{"formula": "α-lanthanum metaborate", "xc": "r2SCAN+U ΔSCF, scaled to measurement", "est. first 4f-to-5d transition energy of Ce(III) in absorption [eV]": 4.64}
{"formula": "LiYSiO4", "sg": "P21/c, monoclinic", "xc": "PBEsol ΔSCF, scaled to measurement", "est. first 4f-to-5d transition energy of Ce(III) in absorption [eV]": 3.78}